| formula | symmetry | system | functional | result | expt. |
|---|---|---|---|---|---|
| bismuth niobate | Pnna | - | G0W0 from r2SCAN | onset energy of fast electron-initiated impact ionization (G0W0) 7.16 eV; calculated G0W0 band gap used for the impact ionization rates 4.65 eV; hole energy at the onset of rapid impact ionization from G₀W₀ 8.3 eV; G_0W_0 lifetime τ_e at E − E_CBM = 15 eV 1.05 fs | optical gap = 3.08 eV (at an unstated temperature, by diffuse reflectance, on a polycrystal) |
| CoTc | P4/mmm | - | r2SCAN | volume per atom 12.4 Å³ per atom | - |
| S4SeZn5 | I-4 | - | r2SCANh | volume per atom 20.2 Å³ per atom | - |
| L21 AlNi2Sc(2 1 0) surface | - | no spin | PBEsol | E_surf 2.04 J/m² | - |